crystal, space group, theory, mean atomic volume [Å³ per atom], experiment
GaCs3S3, C2/m, DFT-r2SCAN, 35.5, -
wurtzite CuI, -, DFT-HSE06, 28.3, volume = 28.51 Å³/atom (diffraction)
CoCa2H4, I4/mmm, DFT-r2SCAN, 12.6, -
Mg7H12F2, C2/m, DFT-HSE06, 10.5, -
PrO3H3, P63/m, DFT-r2SCAN, 9.8, -
Ruddlesden-Popper Ba2ZrO4, I4/mmm, DFT-r2SCAN, 16.9, volume = 17.16 Å³/atom (diffraction)
Cd3Zn2(PO4)2, P21/c, r2SCAN+rVV10, 14.6, -
YOS, P-3m1, r2SCAN+rVV10, 17.8, -
CaPt3P, P4mm, DFT-r2SCAN, 17.5, -
CdClF, P4/nmm, DFT-r2SCAN, 17.2, -
Ni3SrS4, I-42m, DFT-PBEsol, 17.8, -
Th3Li2As2O4, I4/mmm, DFT-r2SCAN, 16.8, -
Li2In3, P4/mbm, DFT-r2SCAN, 21.2, -
MgLuLiN2, P3m1, DFT-r2SCAN, 11.4, -
InTl2LiF6, Fm-3m, DFT-HSE06, 15.4, -
GaRbSe2, C2/c, DFT-r2SCAN, 32.3, -